PET-OMat-S (machine-learned potential) predicts that TiSi2 (P6422) (remark: without LO-TO splitting) has a highest-frequency Γ mode without LO–TO splitting of 384 1/cm.

r²SCAN predicts that monoclinic GeSi3 (P2/m, #10) has a unit cell dimension a of 6.727 Å, a length of lattice vector b of 3.887 Å, a unit-cell parameter c of 6.729 Å, a density of 3.141 g cm⁻³, a mean distance to the closest neighbouring atom of 2.364 Å and a conventional-cell β of 109.5 °.

HSE gives orthorhombic CuSe2Y (Pnma, #62) a calculated band gap of 2.2 eV.

rev-vdW-DF2 predicts that orthorhombic C2CaNi (Amm2, #38) (remark: doubtful: it includes the strain energy of another functional's geometry) has an E_f of -0.3 eV per atom.

GGA-PBEsol predicts that rhombohedral BiGaMg2O6 (R3, #146) has a hole effective mass (harmonic mean over directions) of 1.957 m₀, an arithmetic mean of the Voigt and Reuss shear moduli of 78.99 GPa, a Hill-averaged Young's modulus of 202.3 GPa, a single-crystal elastic constant C11 of 273.8 GPa and a single-crystal elastic constant C12 of 112.3 GPa.

MACE-MPA-0+D3(BJ) (machine-learned potential) gives As4Se5 (P21/m) (remark: without LO-TO splitting) a highest-frequency Γ mode without LO–TO splitting of 232 1/cm.

HSE predicts that tetragonal GaMg2Ti (P4/mmm, #123) has a K_0 of 75 GPa.

GGA-PBEsol gives monoclinic AlCuY (C2/m, #12) (using the YCuZn cell parameters) an electron-phonon resistivity at 300 K of 32 μΩ·cm.

DD-r²SCANH+SOC predicts that rhombohedral HgTe5Zn4 (R3m, #160) (at 0.5 gigapascals) has a calculated band gap of 1.2 eV.

evGW0@r²SCAN predicts that rhombohedral Al3InO8Zn2 (R-3m, #166) has a calculated band gap of 5.3 eV.

GGA-PBEsol predicts that HfSi2 (P6222) has a mean atomic volume of 16 Å³ per atom. Measurements on HfSi2 (Cmcm) find a volume of 16.23 Å³/atom (diffraction).

r²SCAN gives hexagonal CdKSb (P63/mmc, #194) (remark: without LO-TO splitting) a highest-frequency Γ mode without LO–TO splitting of 167 1/cm.

GGA-PBEsol gives cubic Ir2Li (Fd-3m, #227) an average DOS within approximately ±0.2 eV of the Fermi level of 1.645 states/eV per atom, a single-crystal elastic constant C11 of 180.7 GPa, a single-crystal elastic constant C12 of 190.6 GPa and a single-crystal elastic constant C44 of 72.17 GPa.

r²SCAN predicts that tetragonal BeCu2GeTe4 (I-42m, #121) (using the BeCu2SiTe4 cell parameters) has a mean distance to the closest neighbouring atom of 2.500 Å and a mean bond length between the Ge site and its 4 nearest neighbours of 2.640 Å.

DFT-LDA gives orthorhombic AgAl3Au5Zr3 (Imm2, #44) a mean atomic volume of 17 Å³ per atom.

HISS gives tetragonal BaCa2OP2Sr (I4mm, #107) (uniaxial strain ∥ [001]: -1%) a calculated band gap of 1.8 eV.

WC gives orthorhombic AuLiNb (Cmme, #67) (at 12 gigapascals) an average DOS within approximately ±0.2 eV of the Fermi level of 0.528 states/eV per atom.

GGA-PBEsol gives delafossite CuAlO2 (R-3m) (remark: without LO-TO splitting) a highest-frequency Γ mode without LO–TO splitting of 752 1/cm. When it is measured, the highest zone-centre phonon is 767.2 cm⁻¹ (rhombohedral delafossite, Raman spectroscopy).

GGA-PBEsol predicts that Zr2Pt2GaAl (P-6m2) has a K_0 of 162 GPa.

GGA-PBEsol predicts that Mg4HgZnO6 (P-3m1) has a hole effective mass (harmonic mean over directions) of 1.181 m₀ and a median optical transition energy E_med of 7.266 eV.

mBJ predicts that tetragonal BeGeHgS4 (I-4, #82) has an electron effective mass of 0.26 m₀.

HSE gives orthorhombic Al6As3P2Sb (Pmm2, #25) a calculated minimum direct band gap of 1.288 eV.

AM05 gives CsRb3AuI2Cl (Pm) (remark: doubtful: it includes the strain energy of another functional's geometry) an E_f of -1.3 eV per atom.

AM05 predicts that ZnAl4As4S (R3m) (+2.4% biaxial strain in the (0001) plane) has a strain energy of 11.57 meV/atom and a direction-averaged in-plane stress σ_ip (positive for tension) of 3.383 GPa.

HSE predicts that MnNi5 (P-6m2) has an average DOS within approximately ±0.2 eV of the Fermi level of 0.356 states/eV per atom, a near-E_F spin polarization of -33.85 % and a max. atomic spin moment m_s of 4.066 μB.

PBEsol+U gives rhombohedral CdMn2O6Ti (R3, #146) a calculated band gap of 1.3 eV.

HSE predicts that orthorhombic N3ScTi2 (Immm, #71) has an average DOS within approximately ±0.2 eV of the Fermi level of 0.280 states/eV per atom.

DFT-LDA predicts that rhombohedral BaCl6KRbSr (R3, #146) has an electron effective mass of 0.45 m₀.

HSE06+BSE predicts that chalcopyrite N2SiZn (+0.5% equibiaxial strain in (001)) has a refractive index at 589 nm including excitonic effects of 2.339. As measured, N2SiZn (Pna21) has a refractive index of 2.18 (film, at 676.4 nm, in the basal plane, TM guided mode, assumed to be n_y).

r²SCAN predicts that monoclinic C2GeSi4Sn5 (Cm, #8) (+2% equibiaxial strain in (001)) has a mean atomic volume of 22 Å³ per atom.

MACE-MPA-0 (machine-learned potential) predicts that trigonal LiNaSe2Zn (P3m1, #156) has an arithmetic mean of the Voigt and Reuss shear moduli of 17.44 GPa, a Hill-averaged Young's modulus of 44.27 GPa, a single-crystal elastic constant C11 of 66.24 GPa, a single-crystal elastic constant C12 of 23.00 GPa, a single-crystal elastic constant C13 of 15.36 GPa and a single-crystal elastic constant C33 of 51.38 GPa.

DFT-LDA predicts that RhPtNiAl3 (P4mm) has a mean atomic volume of 13 Å³ per atom.